First-principles data

Pd$_2$C [I4/mcm, no. 140]; PET-MAD-S 1.6 (machine-learned potential); V/N 11.9 A^3/atom
Ta$_2$Mn$_3$Al [P4/mmm, no. 123]; MACE-MPA-0 (machine-learned potential); V/N 13.9 A^3/atom
HgPd2Ag [Fm-3m]; r2SCAN meta-GGA; V/N 16.8 A^3/atom
C$_3$Si [Pmma, no. 51]; GFN1-xTB (tight binding); V/N 8.2 A^3/atom
C$_4$H$_4$TlI$_3$N$_2$ [P-1, no. 2], 2 GPa; PET-OMat-S+D3(BJ) (machine-learned potential); V/N 17.5 A^3/atom
P$_3$Te$_2$S$_2$ [C2/m, no. 12]; DFT (PBEsol); V/N 22.2 A^3/atom
Fe$_3$In [Fm-3m, no. 225]; WC; V/N 13.2 A^3/atom
Ti$_2$NbNi$_3$Cu$_3$Al$_3$ [Imm2, no. 44], 15 GPa; HSE06 hybrid DFT; V/N 12.2 A^3/atom
Hf$_3$Ir$_5$ [Pbam, no. 55]; DFT (PBEsol); V/N 16.1 A^3/atom
ramsdellite TiO$_2$ [Pnma, no. 62], ε_[010] = +3%, uniaxial; GFN1-xTB (tight binding); V/N 10.0 A^3/atom [expt.: unstrained TiO2 (Pnma): volume 11.43 Å³/atom (diffraction)]
Cr$_2$GaC MAX phase; DFT (PBEsol); V/N 10.7 A^3/atom
Ti2AlC MAX phase [P63/mmc], +4.5% biaxial strain in the (10-10) plane; SevenNet-l3i5 (machine-learned potential); V/N 14.8 A^3/atom